Calculated properties

boron phosphide [F4̄3m, #216], constrained to the BAs lattice
functional: r²SCAN+D3(BJ)-ATM
static k value: 9
experiment: unstrained BP (zincblende, F-43m): static permittivity 11 (300 K)

rock-salt NaF [Fm-3m]
functional: PBE
static k value: 5
experiment: static permittivity 4.9 (NaCl type)

C3Si [P-4m2], +2% biaxial strain in the (001) plane
functional: PBEsol
static k value: 9

fluorite calcium fluoride, +4.5% shear, axes [001] and [110]
functional: r2SCAN
static k value: 7
experiment: unstrained CaF2 (fluorite, Fm-3m): static permittivity 6.92 (static or low frequency)

trigonal selenium [P3₂21, #154], +3% uniaxial deformation along [112̄0]
functional: PBE+D3(BJ)
remark: doubtful
static k value: 24
experiment: unstrained Se (hexagonal, P3121): static permittivity 8.5 (300 K)

lanthanum copper oxytelluride [P4/nmm, #129]
functional: PBE
remark: doubtful
static k value: 23

GaAlN₂ [P3m1, #156], -3% isotropic strain within the (0001) plane
functional: PBEsol
static k value: 9

beta-gallium(III) nitride
functional: PBE
static k value: 11
experiment: static permittivity 9.3 (zincblende)

bismuth telluride chloride [P6₃mc, #186]
functional: PBE+D3(BJ)
remark: doubtful
static k value: 24

α-Sr3P2O8 [R-3m], +1.6% biaxial strain in the (0001) plane, other dimensions held
functional: LDA
static k value: 24

stishovite (silicon dioxide), at a pressure of 4 GPa
functional: PBEsol
static k value: 11
experiment: SiO2 (amorphous, fused quartz) at ambient pressure: static permittivity 3.9 (at 1 MHz)

GeSiO₄ [Cmmm, #65], -2% uniaxial deformation along [100]
functional: PBE
static k value: 13

AlN [F-43m], +1.6% biaxial strain in the (110) plane
functional: PBE
static k value: 9
experiment: AlN (F-43m): static permittivity 8.07 (film, from the ellipsometric dielectric function)

TlCl [Fm-3m], +2.25% shear strain between [110] and [001]
functional: PBE
remark: doubtful
static k value: 24
experiment: unstrained TlCl (Pm-3m): static permittivity 32.2 (293 K, at 1-100 kHz)

BVO4 [I-4], +1.6% uniaxial strain along [110], other dimensions held
functional: PBEsol
static k value: 7

MgCdSc₄O₈ [F4̄3m, #216]
functional: PBEsol
static k value: 16